When MgZnGa2Al2O8 [Imm2] is calculated with DFT-PBEsol, the theoretical widest gap near the Fermi level is 3.517 eV and the theoretical gap between filled and empty levels is 3.517 eV.

We ran DFT-r2SCAN on a sheet of CaBi2S4 and found that its ionization potential is 6.76 eV.

When MgAg2Cu [Fm-3m] is calculated with DFT-r2SCAN, the formation energy is -0.04 eV per atom.

When Y5Rh2O12 [C2/m] is calculated with DFT-HSE06, the net magnetic moment is 0.16 μB per atom.

We ran MACE-MPA-0 (machine-learned potential) on Ti3Au4 [I4/mmm] and found that its volume is 17.1 Å³ per atom.

When titanium on the lithium site (TiLi) (site 2 of 2) in Föppl-structure LiO (1 in 16) is calculated with DFT (LDA), the net spin moment of the cell is 3 μB and the largest spin moment on one atom is 0.259 μB.

When a thin film exposing the (110) face of MnCoPtGa (about 8 Å thick) is calculated with DFT-PBEsol, the net magnetic moment is 1.20 μB per atom.

When zinc on the aluminum site (ZnAl) (next to 4 Co and 4 Ti) in TiTaCo2Al4 [P4mm] (12.5% Zn) is calculated with DFT-HSE06, the density of states within about 0.4 eV of the Fermi level is 0.421 states/eV per atom.

We ran mBEEF on CaYAuSn [F-43m] (remark: doubtful: it includes the strain energy of another functional's geometry) and found that its formation energy is -0.85 eV per atom.

When neutral interstitial yttrium (Y(i)) in Y3Si4 [Cmcm] (28-atom cell, Si-rich) is calculated with DFT-PBEsol, the formation energy is 4.68 eV.

When the (11-20) surface of La2AsSb [P63/mmc] (4.4 Å film) is calculated with DFT-r2SCAN, the surface energy is 0.80 J/m².

When a neutral Te vacancy (site 1 of 4) in VTe2 [P-6m2] (36-atom cell) is calculated with r2SCAN+D3(BJ), the density of states within about 0.4 eV of the Fermi level is 0.376 states/eV per atom, the spin polarisation near the Fermi level is 62.03 %, the net spin moment of the cell is 14.44 μB and the largest spin moment on one atom is 1.972 μB.

When Ti2Ga3 [P4/m] is calculated with DFT-PBEsol, the volume is 15.2 Å³ per atom. As measured, it has a volume of 15.84 Å³/atom (diffraction).

When a neutral Sc-on-Al antisite in ScV2AlO6 [R3] (40-atom cell, from the pure elements) is calculated with DFT-PBEsol, the formation energy is -1.33 eV.

We ran r2SCAN+SOC on Ge substituting for As (3-fold site) in Ga2B3N3As2 [Cm] (16.7% Ge) and found that its density of states within about 0.4 eV of the Fermi level is 0.062 states/eV per atom.

We ran mBEEF on Nb2C [Pbcn] and found that its density of states within about 0.4 eV of the Fermi level is 0.502 states/eV per atom.